At the PBEsol level, In5P4Sb (space group Cm) shows a Hill-averaged shear modulus G_H of 29.10 GPa, a Young's modulus (Voigt–Reuss–Hill average) of 75.20 GPa, a ν_VRH of 0.292, a Vickers hardness H_V from an empirical formula of 4.394 GPa, a polycrystalline longitudinal sound velocity of 4.434 km s⁻¹ and a polycrystalline transverse sound velocity of 2.403 km s⁻¹.

At the r²SCAN level, the strontium tin selenide Sr3SnSe4 (space group Cmmm, no. 65) shows an E_f of -1.86 eV/atom.

At the PBEsol level, Ag2ScGaSe2Te2 (space group C2, no. 5) shows a harmonic mean of the directional hole effective masses of 0.561 m0.

According to TPSS, Ca2CuO2Cl (space group R-3m, no. 166) (remark: doubtful: it includes the strain energy of another functional's geometry) has an E_f of -2.23 eV/atom.

According to GW (G0W0@HSE06), cubic BaZrO3 (space group Pm-3m, no. 221) (uniaxial strain ∥ [001]: +2%) has a theoretical band gap of 5.09 eV. Measurements on unstrained BaZrO3 (cubic perovskite, Pm-3m) find a band gap of 4.74 eV (UV-visible transmittance).

According to HSEsol, Ga7P2As3Sb2 (space group R3m, no. 160) has a theoretical band gap of 0.26 eV.

At the r²SCAN level, ordered Ga0.625Al0.375Sb0.25As0.75 (space group Amm2, no. 38) (remark: doubtful) shows a harmonic mean of the directional hole effective masses of 0.163 m0.

At the PET-OMat-S (machine-learned potential) level, ordered Ta0.5Nb0.5S (space group P-31m, no. 162) shows a K_0 of 183 GPa.

According to r²SCAN, the rubidium lanthanum silver iodide Rb2LaAgI6 (space group P-3m1, no. 164) has a volume of 45.1 Å³/atom.

At the PBEsol level, Hg4Mg3Se2Te5 (space group R3m, no. 160) shows an E_f of -0.48 eV/atom.

At the HISS level, CsRbGeBr2Cl2 (space group I4mm, no. 107) shows a volume of 36.5 Å³/atom.

At the BEEF-vdW level, B-Ta2O5 shows a theoretical band gap of 3.17 eV. Measurements on Ta2O5 (phase not stated) find a band gap of 4.0 eV (n-type).